First-principles data

PBE+U predicts that Rb4Co2O5 [C2/c] has a volume per atom of 20 Å3/atom.
MACE-MPA-0 (machine-learned potential) predicts that zincblende BN (+2% (001) biaxial strain) has a volume per atom of 6 Å3/atom. As measured, unstrained BN (F-43m) has a volume of 5.91 Å³/atom (diffraction).
MACE-MPA-0 (machine-learned potential) predicts that MnSiO3 [R3c] (pressure: 2.5 GPa) has a volume per atom of 9 Å3/atom. When MnSiO3 (P-1) at ambient pressure is measured, the volume is 11.60 Å³/atom (diffraction).
DFT-PBEsol predicts that AuInCr4S8 [F-43m] has a volume per atom of 18 Å3/atom.
DFT (LDA) predicts that Cd4Te3Se [P-43m] has a volume per atom of 31 Å3/atom.
PBEsol+U gives NiBi2HfO6 [R3] a volume per atom of 13 Å3/atom.
MACE-MPA-0 (machine-learned potential) predicts that LiNbO3 [P4mm] has a volume per atom of 13 Å3/atom. As measured, LiNbO3 (R3c) has a volume of 10.63 Å³/atom (293 K, diffraction).
PET-OMat-S (machine-learned potential) predicts that C36 NbCo2 (pressure: 10 GPa) has a volume per atom of 12 Å3/atom. As measured, NbCo2 (Fd-3m) at ambient pressure has a volume of 12.95 Å³/atom (diffraction).
DFT-PBEsol gives HfTi2TaSi4 [Pmmm] (pressure: 4 GPa) a volume per atom of 15 Å3/atom.
DFT-r2SCAN gives ThCu2Pb2 [P4/nmm] a volume per atom of 22 Å3/atom.
SevenNet-l3i5 (machine-learned potential) gives GeSiCSn [P3m1] a volume per atom of 19 Å3/atom.
PET-MAD-S 1.6 (machine-learned potential) gives CuAu-ordered CuInTe2 [P-4m2] (at 2 GPa) a volume per atom of 29 Å3/atom. Experimentally, CuInTe2 (I-42d) at ambient pressure has a volume of 29.33 Å³/atom (diffraction).